DFT results

NiMnSeTe (P3m1) | PBE | net magnetization 0.80 μ_B/atom
NiPt₂Fe (Pmmm) | AM05 | net magnetization 1.02 μ_B/atom
L21 InMnNi₂ | PW91 | net magnetization 1.03 μ_B/atom; vs measured: saturation moment per atom = 1.143 μB (low-temperature magnetization)
Eu2STe (P4/mmm) | r²SCAN+rVV10 | net magnetization 3.49 μ_B/atom
CrTiHf₂N₄ (P-3m1), periodic 2/2 multilayer | PBE | net magnetization 0.29 μ_B/atom
Ni₃Pt₃Co₂ (Pmmm) | PBEsol | net magnetization 0.86 μ_B/atom
CuCo (P4/mmm), periodic 1/1 multilayer | LDA (VWN) | net magnetization 0.84 μ_B/atom
Fe₂Ru₂NbTaSc₂ (P4mm), periodic 1/1 multilayer | PBEsol | net magnetization 0.02 μ_B/atom
CoMnAs (F-43m) | r²SCAN (remark: doubtful) | net magnetization 1.00 μ_B/atom
CrPCl, ultrathin sheet, bilayer, one layer rotated by 180°, P directly above P | rev-vdW-DF2 | net magnetization 0.67 μ_B/atom
RuTiSrBaO₆ (P4mm), periodic 1/1 multilayer | PBEsol (remark: doubtful) | net magnetization 0.00 μ_B/atom
Ni₃Co₃RuFe (P-4m2), periodic 1/1 multilayer | r²SCAN+rVV10 | net magnetization 1.52 μ_B/atom
Co₂Pt₂Fe₃Mn (Amm2) | LAK | net magnetization 2.13 μ_B/atom
Bi₂MnTe₄, ultrathin sheet, bilayer, one layer rotated by 180°, Te directly above Te | PBE | net magnetization 0.71 μ_B/atom
CoNi₃Fe₃Mn (Amm2), periodic 1/1 multilayer | PBEsol | net magnetization 1.90 μ_B/atom
NiCoRhRu (Pm), periodic 1/1 multilayer | PBEsol | net magnetization 0.58 μ_B/atom